DFT results

According to DFT-PBEsol, Fe4Ga5Ir (P4/mmm, #123) has an enthalpy of formation of -0.20 eV per atom.

According to DFT-r2SCAN, C5Si3TaTi (P3m1, #156) has a DOS near EF (about ±0.2 eV) of 0.284 states/eV per atom.

At the PBEsol+U level, cubic SrTiO3 (Pm-3m) (+2.4% biaxial strain in the (111) plane) shows a calculated lowest direct band-gap energy E_dir of 2.320 eV. When unstrained SrTiO3 (cubic perovskite, Pm-3m) is measured, the smallest direct gap is 3.77 eV (single crystal, 300 K, spectroscopic ellipsometry).

At the PBE0@PBE level, AlGa2P3 (Cm, #8) (+2% (010) biaxial strain) shows a calculated bandgap energy of 2.65 eV.

At the TASK level, LiTa3O8 (P21/c) (remark: doubtful) shows a hole conductivity effective mass (directional harmonic mean) of 2.029 m0.

According to DFT-r2SCAN, Fe13Ni (Amm2) (-1.5% biaxial strain in the (100) plane) (remark: doubtful: it relaxed to a cell whose proportions differ from the given one's by over 8%) has a DOS near EF (about ±0.4 eV) of 0.731 states/eV per atom, a spin polarization around the Fermi energy of -64.42 %, a highest spin magnetic moment among all atomic sites of 2.894 μB, a strain-induced change in total energy of 6.788 meV per atom and a mean in-plane normal stress in the tension-positive convention of -6.069 GPa.

According to LAK, K2AcBiSe4 (P2/m) (remark: doubtful: it includes the strain energy of another functional's geometry) has an enthalpy of formation of -1.45 eV per atom.

According to DFT-PBEsol, Co3Ge (P63/mmc, #194) has an average volume per atom of 10.9 Å³ per atom.